Simulation summary

formula	space group	theory	result	measured
NiLaC2	Amm2	r2SCAN0	formation energy -0.3 eV/atom	-
zinc-blende InAs	-	r2SCAN0	TO phonon frequency at Γ 219 cm⁻¹	zone-centre TO phonon = 220 cm⁻¹ (zincblende)
Mo4GaS8	F-43m	LAK	a 9.941 angstrom	a = 9.74 Å (diffraction)
PtAs2	Pa-3	optB88-vdW	B0 133 GPa	bulk modulus = 224 GPa (cubic pyrite, powder, synchrotron X-ray diffraction in diamond anvil cell)